Calculated properties

MnBi₂Se₂Te₂ (R3m, No. 160), +2% biaxial strain parallel to (0001)
functional: MACE-MPA-0+D3(BJ) (machine-learned potential)
mean atomic volume: 28.7 Å³/atom

2H-BaCoO3 (P63/mmc)
functional: DFT (PBEsol)
mean atomic volume: 12.9 Å³/atom
measured: BaCoO3 (P-6m2): volume = 13.11 Å³/atom (diffraction)

ε-dititanium nitride (P4₂/mnm, No. 136), -1.6% biaxial strain parallel to (001)
functional: DFT-LDA
mean atomic volume: 11.5 Å³/atom
measured: unstrained Ti2N (P42/mnm): volume = 12.37 Å³/atom (diffraction)

Cd6TeS3Se2 (Cm), +0.5% biaxial strain in the (001) plane
functional: MACE-MPA-0 (machine-learned potential)
mean atomic volume: 29.3 Å³/atom